First-principles data

## C10H2CuF12O4 (P-1), at 3 GPa
optB86b-vdW results
magnetic moment: 0.0 μB per atom

## C4H10N2O4 (P212121), at 2 GPa
rVV10 results
average volume per atom: 7 Å3/atom
experiment: C4H10N2O4 (P212121) at ambient pressure: volume 8.11 Å³/atom (diffraction)